Computed values

formula	symmetry	theory	result	expt.
C9H13NO6	P2_1, #4	r2SCAN+rVV10 shifted to the HSE06 gap	nb(589 nm) 1.56; refractive index at 589 nm at 8° to the c axis 1.57; RI at 589 nm (almost normal to the bc plane) 1.60	-
Rb2GdYSe4	P-3m1, #164	r2SCAN+rVV10	mean Bader effective charge QB of Rb 0.79 e; mean Bader effective charge QB of Gd 1.87 e; mean Bader effective charge QB of Y 1.98 e; mean Bader effective charge QB of Se -1.36 e	-
NiPdAs	P4/nmm, #129	r2SCAN	unscreened Drude plasma energy 4.68 eV; lowest bare plasma energy over all polarisations 4.45 eV; lowest bulk plasmon energy 17.20 eV; solar energy absorption of an opaque layer 43 %; visible light transmission (VLT) through a 10 nm film 29 %; hyperbolic window width 0.00 eV	-
Sr2UPuO6	P2_1/c, #14	r2SCAN+U	number of 5f electrons per plutonium atom in filled states 5.3; centroid of the occupied Pu 5f PDOS (E_VBM = 0) -0.60 eV; number of 2p electrons per oxygen atom in filled states 4.9; centroid of the occupied O 2p PDOS (E_VBM = 0) -4.03 eV	-
AcCr(PO4)2	P-3, #147	r2SCAN+U	mean Bader basin volume V_Bader of Cr 7.6 Å3; mean Bader basin volume V_Bader of Ac 20.9 Å3; mean Bader basin volume V_Bader of P 2.8 Å3; mean Bader basin volume V_Bader of O 14.3 Å3	-
Ag3PtRh3O8	C2/m, #12	r2SCAN	number of 4d electrons per silver atom in filled states 9.7; centroid of the occupied Ag 4d PDOS (E_VBM = 0) -3.72 eV; number of 5d electrons per platinum atom in filled states 7.7; centroid of the occupied Pt 5d PDOS (E_VBM = 0) -4.33 eV; number of 4d electrons per rhodium atom in filled states 7.3; centroid of the occupied Rh 4d PDOS (E_VBM = 0) -2.37 eV	-
IrCu4Zn3	Immm, #71	r2SCAN	average volume per atom 12.5 Å³ per atom	-
CrSbI6	C2, #5	r2SCAN+U+rVV10	mean Bader basin volume V_Bader of Cr 11.8 Å3; mean Bader basin volume V_Bader of Sb 22.8 Å3; mean Bader basin volume V_Bader of I 45.1 Å3	-
AgAlSiO4	I-4, #82	r2SCAN	effective hole mass parallel to the ab plane 4.9 m_0; mh* (∥ c) 13 m_0	-
RbNdP4O12	C2/c, #15	r2SCAN	dNN(P–O) 1.48 angstrom; dNN(Nd–O) 2.44 angstrom; dNN(Rb–O) 2.89 angstrom	-
Y3Ni4B4N3	I4/mmm, #139	r2SCAN	CIE L* 69; colour parameter a* -2; CIE b* 3; C* value in CIELAB color space 3	-
Y6Ru5Ga	Immm, #71	r2SCAN	imaginary part of the dielectric constant due to interband transitions at 0.5 eV 104; imaginary part of the dielectric constant due to interband transitions at 0.75 eV 64; imaginary part of the dielectric constant due to interband transitions at 1 eV 41; imaginary part of the dielectric constant due to interband transitions at 1.25 eV 24; imaginary part of the dielectric constant due to interband transitions at 1.5 eV 20; imaginary part of the dielectric constant due to interband transitions at 2 eV 13	-
Ti2VPt	P4_2/mmc, #131	r2SCAN	density of electronic states at εF 0.93 per eV per atom	-
ordered Sr0.5Ca0.5PdIn2	Amm2, #38	r2SCAN	mean Bader effective charge QB of Sr 1.34 e; mean Bader effective charge QB of Ca 1.39 e; mean Bader effective charge QB of Pd -1.11 e; mean Bader effective charge QB of In -0.13 e	-
Tl8SI3Cl3	R-3m	r2SCAN+rVV10	mean Bader basin volume V_Bader of Tl 34.2 Å3; mean Bader basin volume V_Bader of S 31.3 Å3; mean Bader basin volume V_Bader of I 49.0 Å3; mean Bader basin volume V_Bader of Cl 32.2 Å3	-
KCdCl3	Pnma	r2SCAN+rVV10	elastic constant C44 14.8 GPa; elastic constant C55 11.4 GPa; elastic constant C66 20.7 GPa	-
K2SrBe2F8	R-3m, #166	r2SCAN	ratio of bulk to shear moduli (K/G) 2.21; speed of longitudinal sound waves 4.92 km/s; sound velocity vT (shear mode) 2.61 km/s; vm 2.92 km/s; θ_Debye 369 K; κph,min 1.0 W/m·K	-
Sc5TiAu6	Immm	r2SCAN	density of electronic states at εF 0.68 per eV per atom	-
NaAcOsO6	P312, #149	r2SCAN	effective hole mass parallel to the ab plane 17 m_0; mh* (∥ c) 2.7 m_0	-
Mn2PaO6	I4/mmm, #139	r2SCAN+U	ε1 at 633 nm 5.1; imaginary relative permittivity (2nk) at 633 nm 3.2	-
Zr2Pd2AlBi	I-42d, #122	r2SCAN	conduction-band effective mass 0.63 m_0	-
Nb2MoRu	P4/mmm	r2SCAN	hyperbolic window width 0.00 eV; ⟨ε2^inter⟩ (800–2500 nm) 52	-
Am(CN2)Cl	P2_1/m, #11	r2SCAN	number of 2p electrons per nitrogen atom in filled states 3.8; centroid of the occupied N 2p PDOS (E_VBM = 0) -4.05 eV; number of 3p electrons per chlorine atom in filled states 5.4; centroid of the occupied Cl 3p PDOS (E_VBM = 0) -3.23 eV	-
YScS2	R3m	r2SCAN	unscreened Drude plasma energy 1.84 eV; lowest bare plasma energy over all polarisations 1.44 eV; lowest bulk plasmon energy 18.63 eV; localized surface plasmon resonance quality factor −ε1/ε2 at 633 nm 1.0; solar energy absorption of an opaque layer 45 %; visible light transmission (VLT) through a 10 nm film 62 %	-
HfNi4Si2	P4_2/mnm, #136	r2SCAN	average volume per atom 12.3 Å³ per atom	-
BaZr4Se8	R-3m, #166	r2SCAN+rVV10	ε1 at 633 nm 8.9; imaginary relative permittivity (2nk) at 633 nm 5.0	-
omega-phase Ti	-	r2SCAN	elastic constant C11 210 GPa; elastic constant C12 84.0 GPa; elastic constant C13 52.9 GPa; elastic constant C33 272 GPa; elastic constant C44 64.4 GPa	C11 178.9 GPa (300 K, measured polycrystal stiffness), C12 90.2 GPa (300 K, measured polycrystal stiffness), C13 60.8 GPa (300 K, measured polycrystal stiffness), C33 228.4 GPa (300 K, measured polycrystal stiffness), C44 70.5 GPa (300 K, measured polycrystal stiffness)
Li2AmF6	P-31m, #162	r2SCAN	dNN(Li–F) 2.00 angstrom; dNN(Am–F) 2.16 angstrom	-
skutterudite-type NiSb3	-	r2SCAN	density of electronic states at εF 0.63 per eV per atom	-
cotunnite-type PbBr2	-	r2SCAN+rVV10	dNN(Pb–Br) 2.97 angstrom	-
Ca3Ag2Ga7	R-3m, #166	r2SCAN	CIE L* 84; colour parameter a* 0.00; CIE b* 2; C* value in CIELAB color space 2	-
Rb2SrSn2Te4	C2/m, #12	HSE06	calculated smallest valence-to-conduction band separation at the same k-point 1.11 eV; calculated band gap with SOC 1.01 eV; calculated min. direct gap (incl. SOC) 1.03 eV	-